Q: What does r²SCAN give for Fe4RhPd (space group F-43m, cubic)?
A: The absorption of a small sphere in water (400 to 700 nm) is 10 μm²/μm³ and the absorption of a small sphere in water (700 to 1350 nm) is 4.9 μm²/μm³.

Task: estimate the r²SCAN+rVV10 shifted to the HSE06 gap result for CaLa2S4 (space group Pnma).
Answer: refractive index at 589 nm (along a) 2.50, refractive index at 589 nm (along b) 2.51 and refractive index at 589 nm (along c) 2.46
Experimentally, CaLa2S4 (I-43d) has a refractive index of 2.6 (single crystal, long-wavelength electronic limit n_inf, extrapolated).

Task: estimate the r²SCAN result for Y5HfIr6 (space group Cmmm, orthorhombic).
Answer: mean Bader basin volume (Y) 13.5 Å³, mean Bader basin volume (Hf) 12.9 Å³ and mean Bader basin volume (Ir) 25.6 Å³

Task: estimate the r²SCAN result for Ru2Ge (space group Pnma, orthorhombic).
Answer: resistivity times mean free path along worst axis 18.0 ×10⁻¹⁶ Ω m²

Q: What does r²SCAN give for ScTiCo (space group P4/nmm, tetragonal)?
A: The interband ε2 (0.5 eV) is 51, the interband ε2 (0.75 eV) is 18, the interband ε2 (1 eV) is 18, the interband ε2 (1.25 eV) is 22, the interband ε2 (1.5 eV) is 29 and the interband ε2 (2 eV) is 17.

Q: What does r²SCAN give for TlGaSiO4 (space group P63, hexagonal)?
A: The electron effective mass is 0.80 electron masses.

Q: What does r²SCAN give for Pd12ZnBi3 (space group P4/mmm)?
A: The states at Fermi level with spin-orbit coupling is 0.28 per eV per atom.

Q: What does r²SCAN give for BaPd4Au8 (space group I4/mmm, tetragonal)?
A: The elastic constant (C11) is 202 GPa, the elastic constant (C12) is 68.2 GPa, the elastic constant (C13) is 103 GPa, the elastic constant (C33) is 151 GPa, the elastic constant (C44) is 29.4 GPa and the elastic constant (C66) is 12.7 GPa.

Q: What does r²SCAN+U give for RbCdUBr6 (space group P-31c, trigonal)?
A: The band centre from the valence band top (filled shells, U 5f) is -0.08 eV, the electrons per atom (filled shells, Br 4p) is 5.5 and the band centre from the valence band top (filled shells, Br 4p) is -3.26 eV.

Task: estimate the r²SCAN result for V5RhPt4 (space group P4/mmm, tetragonal).
Answer: volume 14.1 Å³ per atom

Q: What does r²SCAN give for Ta4AlGe (space group P4/mcc, tetragonal)?
A: The absorption of a small sphere in water (400 to 700 nm) is 12 μm²/μm³ and the absorption of a small sphere in water (700 to 1350 nm) is 4.9 μm²/μm³.

Q: What does HSE06 give for double perovskite Ba2MnWO6 (space group Fm-3m)?
A: The sizes of the largest moments within atomic spheres (Mn) is 4.26 μB.
As measured, it has an ordered moment of 4.5 μB (for Mn, give or take 0.1, at 2 K, by neutron diffraction, on a powder).

Q: What does r²SCAN give for Y2Mn4Al3C3 (space group C2/c)?
A: The formation energy is -0.36 eV per atom.

Q: What does r²SCAN give for LaSc5Al3 (space group P63/mcm, hexagonal)?
A: The magnetic moment is 0.00 μB per atom.

Task: estimate the r²SCAN+rVV10 result for C14H12F3NO4 (space group P-1).
Answer: energy above hull 291 meV/atom, cohesive energy 4.99 eV/atom and density 1.59 g/cm³

Q: What does r²SCAN+rVV10 shifted to the HSE06 gap give for KNpS2 (space group R-3m, rhombohedral)?
A: The onset of direct absorption at 10 per μm is 1.59 eV, the direct absorption at 589 nm is 25 per μm and the efficiency of an ideal solar cell 0.5 μm thick by direct absorption is 32.7 %.

Q: What does r²SCAN+rVV10 give for LiTlHgTe2 (space group C2/m, monoclinic)?
A: The formation energy is -0.50 eV per atom.

Task: estimate the r²SCAN+rVV10 shifted to the HSE06 gap result for Cd2SnBr6 (space group C2/m).
Answer: onset of direct absorption at 1 per μm 3.55 eV, calculated onset above band gap 0.52 eV, onset of direct absorption at 10 per μm 4.03 eV, direct absorption at 589 nm 0.00 per μm and efficiency of an ideal solar cell 0.5 μm thick by direct absorption 0.9 %

Q: What does r²SCAN give for CoPd2 (space group Immm, orthorhombic)?
A: The elastic constant (C11) is 316 GPa, the elastic constant (C12) is 126 GPa, the elastic constant (C13) is 88.2 GPa, the elastic constant (C22) is 232 GPa, the elastic constant (C23) is 168 GPa and the elastic constant (C33) is 256 GPa.

Task: estimate the r²SCAN result for CaNiSi3 (space group I4mm, tetragonal).
Answer: interband ε2 (3 eV) 19 and interband ε2 (5 eV) 9.5

Q: What does r²SCAN give for BaMgGa (space group Pnma, orthorhombic)?
A: The formation energy is -0.33 eV per atom.

Q: What does r²SCAN give for MnRuRhSn (space group F-43m, cubic) (remark: metallic, and in good metals electrons carry most of the heat)?
A: The bulk over shear modulus is 2.14, the longitudinal sound speed is 5.51 km/s, the transverse sound speed is 2.96 km/s, the mean sound speed is 3.30 km/s, the Debye temperature is 397 K and the minimum lattice thermal conductivity is 1.0 W/(m K).

Task: estimate the HSE06 result for Mg2SiO4 (space group Fd-3m).
Answer: calculated least direct gap 7.00 eV and calculated band gap with spin-orbit coupling 6.99 eV
Experiment gives Mg2SiO4 (Pnma) an optical gap of 8.4 eV (optical absorption and reflectivity). Experiment gives Mg2SiO4 (forsterite, Pnma) a band gap of 8.7 eV (300 K, normal-incidence specular reflectance).

Q: What does r²SCAN+rVV10 shifted to the HSE06 gap give for CsMgPS4 (space group P21/m, monoclinic)?
A: The refractive index at 589 nm (at 30° from c) is 2.15, the refractive index at 589 nm (along b) is 2.17 and the refractive index at 589 nm (at 11° from a) is 2.22.

Q: What does r²SCAN shifted to the HSE06 gap give for Y4N2Te2S (space group C2/m)?
A: The refractive index at long wavelengths is 2.83, the electronic permittivity is 8.01, the refractive index at 589 nm is 2.83, the birefringence at long wavelengths is 0.249, the birefringence at 589 nm is 0.689 and the onset of direct absorption at 1 per μm is 1.11 eV.

Q: What does r²SCAN give for Ba3HfTa4O15 (space group Pc, monoclinic)?
A: The bulk over shear modulus is 1.90, the longitudinal sound speed is 5.90 km/s, the transverse sound speed is 3.28 km/s, the mean sound speed is 3.65 km/s, the Debye temperature is 451 K and the minimum lattice thermal conductivity is 1.2 W/(m K).

Task: estimate the r²SCAN+U result for K2LiVF6 (space group Fm-3m, cubic).
Answer: formation energy -3.23 eV per atom

Q: What does r²SCAN give for Sr3Pd2Ga4 (space group C2/m)?
A: The states at the Fermi level is 0.56 per eV per atom.

Q: What does r²SCAN+U give for Cu2FeScO4 (space group P-3m1)?
A: The electron effective mass is 19.00 electron masses.

Q: What does r²SCAN+U give for Ba2CoF6 (space group I4/mmm)?
A: The quadrupole coupling size (Co) is 99.4 MHz and the highest NQR line (Co) is 20.9 MHz.

Q: What does r²SCAN+U give for La4FeO8 (space group Cmmm)?
A: The energy above hull is 82 meV/atom and the density is 6.73 g/cm³.

Q: What does r²SCAN give for AcCH (space group C2/m, monoclinic)?
A: The nearest neighbours (C–C) is 1.30 Å and the nearest neighbours (Ac–H) is 2.55 Å.